formula & symmetry & system & method & volume [Å³/atom] & experimental value \\
\hline
MgPd$_{2}$Zn$_{3}$ & P6/mmm & - & HSEsol & 16 & - \\
TaVIr6Al4 & I4/mmm & - & vdW-DF-C09 & 14 & - \\
Sc$_{6}$CuAuIn$_{4}$ & I4/mmm & - & MACE-MPA-0 (machine-learned potential) & 21 & - \\
Ag$_{2}$CS$_{3}$ & P2$_{1}$/m & - & r²SCAN+D4 & 20 & - \\
Au$_{3}$Cu & Pm-3m & (110) plane strained biaxially by -1% & LDA & 15 & unstrained Au3Cu (Pm-3m): volume = 15.76 Å³/atom (diffraction) \\
In$_{3}$Al$_{2}$AsSb$_{4}$ & R3m & - & r2SCAN & 31 & - \\
Cs$_{2}$SCl$_{4}$Br$_{2}$ & I4/mmm & - & PET-MAD-S 1.6 (machine-learned potential) & 32 & - \\
Sn$_{2}$PtS$_{3}$Se$_{3}$ & Cm & under an applied pressure of 3 GPa & rVV10 & 22 & - \\
hexagonal cadmium sulfide & - & [11-20] axis strained uniaxially by -1% & vdW-DF-C09 & 25 & unstrained CdS (P63mc): volume = 25.12 Å³/atom (diffraction) \\
C54 titanium digermanide & Fddd & - & r2SCAN & 16 & volume = 15.97 Å³/atom (diffraction) \\
Ag$_{2}$Pb$_{2}$BrCl$_{5}$ & Cm & - & r2SCAN & 33 & - \\
YTiPdCu & F-43m & - & PBEsol & 18 & - \\
Zn$_{3}$CdC$_{4}$N$_{8}$ & R-3m & - & PBEsol & 11 & - \\
Hf$_{2}$Zr$_{4}$Ga$_{3}$O$_{3}$ & P1 & - & r2SCAN & 16 & - \\
post-perovskite MgGeO3 & Cmcm & +1.5% uniaxial strain along [010] & r2SCAN & 9 & unstrained MgGeO3 (C2/c): volume = 10.88 Å³/atom (293 K, diffraction) \\
AlSc2In2N5 & Imm2 & - & PET-OMat-S (machine-learned potential) & 12 & - \\